1H-CaAlSi: calculated and measured properties

Lattice constant a
- lab: 4.196 Å (hexagonal 1H, flat AlSi planes, single crystal, synchrotron x-ray and neutron diffraction)
- calculated, r2SCAN meta-GGA: 4.189 Å
- calculated, GGA-PBEsol: 4.19 Å
- calculated, GGA-PBE: 4.211 Å

Lattice constant c
- lab: 4.414 Å (hexagonal 1H, flat AlSi planes, single crystal, synchrotron x-ray and neutron diffraction)
- calculated, GGA-PBEsol: 4.293 Å
- calculated, GGA-PBE: 4.377 Å
- calculated, r2SCAN meta-GGA: 4.411 Å

Superconducting temperature
- lab: 6.5 K (by susceptibility, resistivity and heat capacity, on a single crystal)
- calculated, anisotropic Eliashberg theory in r²SCAN: 5.5 K
- calculated, r²SCAN, by Allen and Dynes formula: 5.8 K
- calculated, r2SCAN meta-GGA: 5.1 K
- calculated, isotropic Eliashberg theory in r²SCAN: 5.1 K
- calculated, r²SCAN, by McMillan's formula: 5.5 K